Simulation summary

Task: estimate the WC result for Ni2 P1 Si1 Y1 [I4mm].
Answer: average DOS within approximately ±0.2 eV of the Fermi level 0.424 states/eV per atom

Task: estimate the r2SCAN meta-GGA result for the (100) Bi1 La2 Sb1 Sc2 surface [I4mm] (9.0 Å film).
Answer: average DOS within approximately ±0.2 eV of the Fermi level 1.365 states/eV per atom

Q: What does HSE06 hybrid DFT give for Bi1 S18 Sb3 Si6 [P3]?
A: The theoretical energy band gap is 2.91 eV.

Task: estimate the HSEsol result for a (001) film of Ti2MoGe2Si4 (about 13 Å thick (on the ordered crystal's own axes), with Ni for the outermost Si).
Answer: theoretical energy band gap 0.00 eV

Q: What does r2SCAN meta-GGA give for Ag2 Bi1 Ca2 Sb1 [Pmc2_1]?
A: The E_form is -0.72 eV atom⁻¹.

Q: What does GGA-PBEsol give for C1 Ge3 Si1 [Cm]?
A: The atomic volume is 17.3 Å3/atom.

Task: estimate the GGA-PBEsol result for Pd2 Sr2 Zn3 [C2/m].
Answer: average DOS within approximately ±0.4 eV of the Fermi level 0.437 states/eV per atom

Task: estimate the DFT-LDA result for an As-on-O substitution (As_{O}) (site 1 of 6) in Bi1 O6 V1 Zn2 [P-1] (1 in 24).
Answer: total spin moment per cell 1 μ_B and maximum local spin moment 0.663 μ_B

Task: estimate the DFT-LDA result for Ti4Co5Ir3 [Pm].
Answer: theoretical energy band gap 0.00 eV

Q: What does r2SCAN meta-GGA give for O4 Ti1 W1 [I-4m2]?
A: The E_form is -2.57 eV atom⁻¹.

Q: What does r2SCAN+D3(BJ) give for Ta2CuS4 [P3m1]?
A: The average DOS within approximately ±0.4 eV of the Fermi level is 0.378 states/eV per atom.

Q: What does GGA-PBEsol give for the (001) Pb4 S1 Se2 Te1 surface [C2/m] (7.1 Å film) (remark: doubtful: the cell's symmetry or starting geometry may have kept it from a lower structure)?
A: The CBM depth below vacuum is 4.94 eV.

Q: What does HSE06 hybrid DFT give for the (110) Al2 Cu1 Pt3 surface [P4/mmm] (6.0 Å film) (remark: doubtful)?
A: The average DOS within approximately ±0.2 eV of the Fermi level is 0.388 states/eV per atom.

Q: What does GGA-PBEsol give for a Cl-on-Te substitution (ClTe) in As1 Sn3 Te2 [P-1] (1 in 12)?
A: The lattice parameter a is 6.028 Å, the unit-cell parameter b is 7.564 Å, the unit cell dimension c is 8.528 Å, the ⟨d_NN⟩ (dopant site, 6-fold coordination) is 3.150 Å and the atomic volume change ΔΩ/Ω_0 is 0.176 %.

Q: What does HSE06 hybrid DFT give for a C-on-Si substitution (CSi) in Ag1 Ge1 Si2 Sr2 [Fmmm] (1 in 8)?
A: The ΔE_sub is 2.68 eV.

Q: What does HSE06 hybrid DFT give for a vanadium-on-Zn substitution in cubic spinel ZnGa2O4 (1 in 4) (remark: doubtful: the moment doesn't fit the electron count, so bands are partly filled on this k-mesh)?
A: The theoretical widest band gap in the vicinity of the Fermi level is 2.482 eV, the theoretical energy separation between the highest filled and lowest empty states is 0.000 eV, the total spin moment per cell is 2.75 μ_B and the maximum local spin moment is 2.447 μ_B.

Q: What does GGA-PBEsol give for the (100) As1 Sc1 Sr1 surface [I4/mmm] (4.4 Å film)?
A: The γ_surf is 0.86 J m⁻².

Q: What does HSE06 hybrid DFT give for the (010) Ag1 Au1 K2 S2 surface [C2/m] (6.3 Å film)?
A: The CBM depth below vacuum is 2.29 eV.

Q: What does HSE06 hybrid DFT give for Co substituting for Hg in montroydite (HgO) [Pnma] (1 in 16)?
A: The theoretical widest band gap in the vicinity of the Fermi level is 1.625 eV, the theoretical energy separation between the highest filled and lowest empty states is 1.625 eV, the total spin moment per cell is 3 μ_B and the maximum local spin moment is 2.553 μ_B.
Measurements on undoped HgO (Pnma) find a band gap of 1.9 eV (powder).

Q: What does r2SCAN-L give for a neutral Ti interstitial in HfTi3Ga2 [Pmc21] (24-atom cell)?
A: The average DOS within approximately ±0.4 eV of the Fermi level is 1.048 states/eV per atom.

Q: What does r2SCAN-L give for Cu4ZnCdAl2Te8 [Amm2] (remark: doubtful: it includes the strain energy of another functional's geometry)?
A: The E_form is -0.34 eV atom⁻¹.

Task: estimate the r2SCAN+rVV10 result for the (100) O3 Si1 Zn1 surface [Pnma] (9.8 Å film).
Answer: CBM depth below vacuum 3.47 eV

Q: What does MS-PBEl give for the (11-20) Ti1 W6 surface [R-3] (17.6 Å film) (remark: doubtful: it includes the strain energy of another functional's geometry)?
A: The γ_surf is 3.75 J m⁻².

Task: estimate the PET-MAD-S 1.6 (machine-learned potential) result for Mg1 Se2 Zn1 [Pmc2_1].
Answer: lowest q = 0 optical phonon frequency ν_opt (minus sign if imaginary) 52.63 cm^-1